Calculated properties

## Mg5Ge (R32), indium-for-magnesium substitution (next to 3 Ge and 9 Mg), 1 out of 20
PBE results
remark: doubtful
mean density of states in a window of roughly ±0.4 eV centred on EF: 0.452 states/eV per atom

## Zr3TiN4 (P4/mmm), Pb substituting for Zr (site 1 of 2), under +0.75% of biaxial strain in the (001) plane, 1 in 12
r²SCAN+SOC results
mean density of states in a window of roughly ±0.4 eV centred on EF: 0.378 states/eV per atom

## Pb4C3Ge (P-4m2), neutral Pb vacancy (next to 4 C), 32-atom cell
r²SCAN results
remark: doubtful
mean density of states in a window of roughly ±0.4 eV centred on EF: 0.240 states/eV per atom

## Hf4ZrN5 (I4/m)
PBEsol results
mean density of states in a window of roughly ±0.4 eV centred on EF: 0.306 states/eV per atom

## NbMo3S8 (Pmm2), aluminum-for-molybdenum substitution (site 1 of 3), 1 out of 6
GFN1-xTB (tight binding) results
remark: doubtful: it relaxed to a cell whose proportions differ from the given one's by over 8%
mean density of states in a window of roughly ±0.4 eV centred on EF: 0.584 states/eV per atom

## BaSrTa2O6 (P4/mmm), F substituting for O (site 1 of 3), 1 in 24
PBEsol results
mean density of states in a window of roughly ±0.4 eV centred on EF: 0.258 states/eV per atom

## Pt (Fm-3m)
WC results
mean density of states in a window of roughly ±0.4 eV centred on EF: 1.484 states/eV per atom

## Nb3VN4 (P-6m2)
LDA results
mean density of states in a window of roughly ±0.4 eV centred on EF: 0.296 states/eV per atom

## TaNb3C3 (R3m), tungsten-for-tantalum substitution, 1 out of 4
AM05 results
mean density of states in a window of roughly ±0.4 eV centred on EF: 0.391 states/eV per atom

## Ta3WN4 (P-6m2)
WC results
mean density of states in a window of roughly ±0.4 eV centred on EF: 0.257 states/eV per atom

## GeSi2C2Sn (I-4m2), gallium-for-germanium substitution, 1 out of 5
rSCAN results
mean density of states in a window of roughly ±0.4 eV centred on EF: 0.184 states/eV per atom

## β-Ag2Te (P21/c)
PBE results
remark: doubtful
mean density of states in a window of roughly ±0.4 eV centred on EF: 0.079 states/eV per atom

## NbMoSSe3 (P3m1), neutral Nb vacancy, 24-atom cell
rev-vdW-DF2 results
mean density of states in a window of roughly ±0.4 eV centred on EF: 0.255 states/eV per atom

## Ta2SiGe (Pmmm)
PBE results
mean density of states in a window of roughly ±0.4 eV centred on EF: 0.444 states/eV per atom

## PtAu (P4/mmm)
PBE results
remark: doubtful
mean density of states in a window of roughly ±0.4 eV centred on EF: 0.815 states/eV per atom

## manganese diboride (P6/mmm), neutral boron-site vacancy, supercell of 24 atoms
PBE results
remark: not the ground state
mean density of states in a window of roughly ±0.4 eV centred on EF: 0.400 states/eV per atom
spin polarization ratio near the Fermi energy: -1.98 %
total magnetic moment per cell: 14.14 Bohr magnetons
largest single-site spin moment (m_max): 1.837 Bohr magnetons

## Ti4Pt3NiSi8 (Pm)
r²SCAN results
mean density of states in a window of roughly ±0.4 eV centred on EF: 0.525 states/eV per atom

## TiNiSi2 (P4/mmm), neutral titanium-site vacancy, supercell of 32 atoms
PBEsol results
mean density of states in a window of roughly ±0.4 eV centred on EF: 0.511 states/eV per atom

## TaWSe2Te2 (P3m1), N substituting for Se (next to 3 W), under +2% of biaxial strain in the (0001) plane, 12.5% N
rev-vdW-DF2 results
mean density of states in a window of roughly ±0.4 eV centred on EF: 0.446 states/eV per atom

## Zr3Ti2Si3 (P63/mcm), neutral Zr vacancy, 32-atom cell
PBEsol results
mean density of states in a window of roughly ±0.4 eV centred on EF: 0.644 states/eV per atom

## Pt4S3Se5 (P3m1), Cl substituting for S (site 1 of 3), 1 in 9
r²SCAN+D3(BJ) results
mean density of states in a window of roughly ±0.4 eV centred on EF: 0.240 states/eV per atom

## ThRhAl (P-62m), Zn substituting for Al, 11.1% Zn
PBEsol results
mean density of states in a window of roughly ±0.4 eV centred on EF: 0.675 states/eV per atom

## W3Au (Fm-3m)
WC results
mean density of states in a window of roughly ±0.4 eV centred on EF: 1.031 states/eV per atom

## NbSiC2 (P3m1), scandium-for-niobium substitution (site 2 of 2), 1 out of 8
LDA results
mean density of states in a window of roughly ±0.4 eV centred on EF: 0.330 states/eV per atom

## CoAgCuPd (P3m1)
PBE results
mean density of states in a window of roughly ±0.4 eV centred on EF: 0.778 states/eV per atom
spin polarization ratio near the Fermi energy: -59.81 %
largest single-site spin moment (m_max): 1.857 Bohr magnetons

## PtNiGeSi (Pmn21)
WC results
mean density of states in a window of roughly ±0.4 eV centred on EF: 0.294 states/eV per atom

## Zr2SeTe3 (P3m1), niobium-for-zirconium substitution (next to 6 Te), doped with 25% niobium
LDA results
mean density of states in a window of roughly ±0.4 eV centred on EF: 0.608 states/eV per atom

## TiFe6Ge6 (P6/mmm)
LDA results
mean density of states in a window of roughly ±0.4 eV centred on EF: 1.068 states/eV per atom
spin polarization ratio near the Fermi energy: -35.21 %
largest single-site spin moment (m_max): 1.339 Bohr magnetons
experimental value: ordered moment = 1.68 μB (for Fe, 2 K, powder neutron diffraction)

## rock-salt ZrC (Fm-3m), Ta substituting for Zr, 1 in 16
PBE results
mean density of states in a window of roughly ±0.4 eV centred on EF: 0.170 states/eV per atom

## NbWS2Se2, neutral W vacancy in a sheet, 36-atom cell
r²SCAN results
mean density of states in a window of roughly ±0.4 eV centred on EF: 0.486 states/eV per atom

## Fe2CoNiB4 (Pm)
LDA results
mean density of states in a window of roughly ±0.4 eV centred on EF: 0.547 states/eV per atom
spin polarization ratio near the Fermi energy: -29.05 %
largest single-site spin moment (m_max): 0.519 Bohr magnetons

## InAl3C3 (P-6m2), tin-for-indium substitution, 1 out of 4
rSCAN results
mean density of states in a window of roughly ±0.4 eV centred on EF: 0.242 states/eV per atom